Simulation summary

AgAuMg2O4 [Cmmm, #65] was studied in DFT-r2SCAN (remark: doubtful: two programs disagree under PBEsol), where its excess enthalpy over a mechanical mixture of Cmmm MgAgO2 and Cmmm MgAuO2 equals 10.46 meV per atom.

FeP4Ru3 [C2, #5] was studied in DFT-r2SCAN (remark: doubtful: the cell and its end members may not have kept one structure), where its excess enthalpy over a mechanical mixture of Immm RuP and Immm FeP equals 22.55 meV per atom.

Within DFT-HSE06, a Ba4Br4Ge(010) slab [C2/m, #12] (9.5 Å thick) is found to have a surface energy of 0.37 J/m^2.

Within DFT-PBEsol, FePtNi2 [Pm] is found to have a mean atomic volume of 11.9 Å3/atom.

As4Ca5P4 [C2/m, #12] was studied in DFT-PBEsol, where its E_f equals -0.89 eV per atom.

rutile molybdenum(IV) oxide was studied in HISS, where its magnetic moment equals 0.67 μ_B/atom.

Within rVV10, barium iridium trioxide [P6_3mc, #186] is found to have a mean atomic volume of 15.3 Å3/atom. Experimentally, BaIrO3 (Pm-3m) has a volume of 13.79 Å³/atom (diffraction).

a Ge4S2SnTe3(11-20) slab [R3m, #160] (8.1 Å thick) was studied in DFT-r2SCAN, where its mean nearest-neighbour distance equals 2.590 Å, its height difference between the highest and lowest nuclei in the film equals 6.416 Å and its minimum distance between any two atoms equals 2.328 Å.

GaNi4Y4 [C2/m, #12] was studied in optB88-vdW (remark: doubtful: it includes the strain energy of another functional's geometry), where its E_f equals -0.56 eV per atom.

Al7As4P3 [Cm, #8] was studied in MACE-MPA-0 (machine-learned potential), where its E_f equals -0.55 eV per atom.

A 2D form of ClHLu was studied in DFT-HSE06, where its calculated largest energy gap near the Fermi level equals 3.074 eV and its calculated energy of the lowest unoccupied state relative to the highest occupied state equals 0.000 eV.

Within WC, a PtRu(110) slab [P4/nmm, #129] (5.7 Å thick) (remark: doubtful) is found to have a density of states within about 0.2 eV of the Fermi energy of 1.090 states/eV per atom.

La on the Sr site (14-fold site) in As3Sr5 [P6_3/mcm, #193] (substituted fraction x = 1/30) was studied in DFT-r2SCAN, where its density of states within about 0.4 eV of the Fermi energy equals 0.252 states/eV per atom.

A (101) film of CaLa2O2 (about 12 Å thick (on the ordered crystal's own axes)) was studied in DFT-r2SCAN, where its density of states within about 0.2 eV of the Fermi energy equals 0.865 states/eV per atom.

A neutral Pd vacancy (12-fold site) in HfPd5Zn [P4/mmm] (28-atom cell) was studied in DFT-HSE06, where its density of states within about 0.4 eV of the Fermi energy equals 0.282 states/eV per atom.

Nb on the Mo site in Cr3Si-type Mo3Pt (substituted fraction x = 1/24) was studied in rev-vdW-DF2 (remark: doubtful: it includes the strain energy of another functional's geometry), where its ΔE_sub equals -0.53 eV.

C on the B site (site 1 of 3) in B4Mo2NbV [Amm2, #38] (substituted fraction x = 1/12) was studied in DFT-HSE06, where its density of states within about 0.4 eV of the Fermi energy equals 0.342 states/eV per atom.

Within DFT-HSE06, an In5Pt(100) slab [P2_1/m, #11] (4.2 Å thick) is found to have a calculated energy gap of 0.00 eV.

Within DFT-PBEsol, a neutral Al vacancy (14-fold site) in YbCu4Al8 [Immm] (26-atom cell) (remark: doubtful: it relaxed to a cell whose proportions differ from the given one's by over 8%) is found to have a density of states within about 0.4 eV of the Fermi energy of 0.763 states/eV per atom.

a zinc(II) oxide(100) slab [Pbca, #61] (8.2 Å thick) was studied in DFT-r2SCAN, where its VBM depth below vacuum equals 5.68 eV. Experiment gives ZnO (P63mc) an ionisation energy of 7.82 eV (photoemission threshold).

Within r2SCAN+D3(BJ), a SiSrZn(11-20) slab [P6_3/mmc, #194] (6.4 Å thick) is found to have a surface energy of 1.28 J/m^2.

Within DFT-PBEsol, Zn on the Au site in Au2MnPd9 [P4/mmm, #123] (substituted fraction x = 1/4) is found to have a ΔE_sub of -1.05 eV.

Within DFT-r2SCAN, Ba3Ge2In2 [Immm, #71] is found to have a lattice parameter a of 4.514 Å, a length of lattice vector b of 5.176 Å, a lattice parameter c of 20.76 Å, a theoretical density of 5.388 g/cc, a mean nearest-neighbour distance of 3.109 Å and an avg. distance from In to its 3 NNs of 2.764 Å.

Within TM, Bi on the Te site in Pb6S5Te [P2/m, #10] (substituted fraction x = 1/4) (remark: doubtful: it includes the strain energy of another functional's geometry) is found to have a ΔE_sub of 1.63 eV.